SCAN run on K3NaCuCl6 (R-3m) finished: mean density of states in a window of roughly ±0.4 eV centred on E_F = 0.236 states/eV per atom, maximum atom-resolved spin moment = 0.564 μ_B
PBE0@PBE run on WMo2S4TeSe, freestanding sheet, strained +3% along both in-plane axes finished: computed energy band gap = 2.36 eV
DFT (PBE) run on orthorhombic WP, 3 GPa finished: average volume per atom = 14.5 A^3/atom; vs experiment: WP (Pnma) at ambient pressure: volume 14.39 Å³/atom (diffraction)
PBE+D2 run on Al3B5N8 (P3m1) (remark: doubtful: it includes the strain energy of another functional's geometry) finished: E_form = -0.55 eV atom⁻¹
MS2 run on SrHg (Pm-3m) finished: mean density of states in a window of roughly ±0.2 eV centred on E_F = 0.661 states/eV per atom, Fermi velocity averaged over the Fermi surface = 6.441 10⁵ m/s
EAM (force field) run on Ti3MoAl8 (Imm2), -1% uniaxial strain parallel to [100] finished: average volume per atom = 17.0 A^3/atom
DFT (PBEsol) run on HfZr2NbN4 (R3m) finished: mean density of states in a window of roughly ±0.2 eV centred on E_F = 0.365 states/eV per atom
DFT (PBEsol) run on BaSrHfTiO6 (F-43m), biaxial ε_∥ = -0.8%, (001) plane finished: computed lowest direct band-gap energy E_dir = 2.468 eV
vdW-DF-cx run on GeS2, freestanding sheet, in-plane uniaxial ε = -1.5%, ⊥ shortest lattice translation finished: E_vac − E_VBM = 5.18 eV
DFT (PBEsol) run on TiRuNiAl (P4mm) finished: mean density of states in a window of roughly ±0.2 eV centred on E_F = 0.364 states/eV per atom, Fermi velocity averaged over the Fermi surface = 3.953 10⁵ m/s, Drude plasma energy ħω_p averaged over directions = 3.613 eV, intraband plasma frequency ω_p (E ∥ ab) = 4.278 eV, direction-averaged ρλ = 17.03 10⁻¹⁶ Ω m², ab-plane ρ × λ = 12.02 10⁻¹⁶ Ω m²
PET-OMat-S (machine-learned potential) run on Ti2HfMoC4 (P2/m), +1.2% uniaxial strain parallel to [001] finished: E_strained − E_unstrained = 2.120 meV atom⁻¹, σ_uniaxial (tensile > 0) = 5.209 GPa
PET-OMat-S (machine-learned potential) run on Ag5CuSn2 (Pm) finished: lowest zone-centre optic mode frequency (negative when imaginary) = 51.77 1/cm